When AgTlGeF₆ (No. 149) ((0001) biaxial strain, ε = -1.5%) is calculated with r²SCAN (remark: doubtful: two programs disagree under PBEsol), the lattice constant c is 5.500 Å.

We ran PBEsol on NaTlAg₂Te₂ (No. 164) (remark: without LO-TO splitting) and found that its highest-frequency Γ mode without LO–TO splitting is 149 1/cm.

We ran PET-MAD-S 1.6 (machine-learned potential) on V₃Zn₄ (No. 191) and found that its single-crystal elastic constant C11 is 135.3 GPa, its single-crystal elastic constant C12 is 116.8 GPa, its single-crystal elastic constant C13 is 60.99 GPa, its single-crystal elastic constant C33 is 230.3 GPa and its single-crystal elastic constant C44 is -7.80 GPa.

When Ti₃ReCo₂ (No. 123) is calculated with OFR2, the mean atomic volume is 13.5 A^3/atom.

When Co4Al3Ge (P4/mmm) (-3% biaxial strain in the (001) plane) is calculated with r²SCAN, the magnetization M is 0.20 μB per atom.

We ran r²SCAN on TiRhIrIn (No. 216) and found that its density of states within about 0.2 eV of the Fermi energy is 0.890 states/eV per atom and its Fermi velocity averaged over the Fermi surface is 2.764 10⁵ m/s.

When Hg₃Cu (No. 139) is calculated with r²SCAN, the mean atomic volume is 20.1 A^3/atom.

As measured, unstrained BP (F-43m) has a volume of 11.68 Å³/atom (diffraction). When wurtzite BP (+1.6% [0001] uniaxial strain) is calculated with PET-OMAD-S+D3(BJ) (machine-learned potential), the mean atomic volume is 11.5 A^3/atom.

When chalcopyrite ZnSiN₂ ((110) biaxial strain, ε = +1%) is calculated with HISS, the mean atomic volume is 10.2 A^3/atom.

We ran LDA on Ga6AlP5As2 (R3m) (remark: doubtful: it includes the strain energy of another functional's geometry) and found that its formation energy per atom is -0.41 eV/atom.

When Mg₃BN₃ (No. 123) (+1.6% biaxial strain parallel to (001), zero out-of-plane strain) is calculated with r²SCAN, the strain energy is 4.777 meV per atom and the average in-plane stress (σ_xx + σ_yy)/2 (tensile > 0) is 4.621 GPa.

When Cs2CaI4 (I4/mmm) is calculated with PBEsol, the bulk elastic modulus is 13 GPa.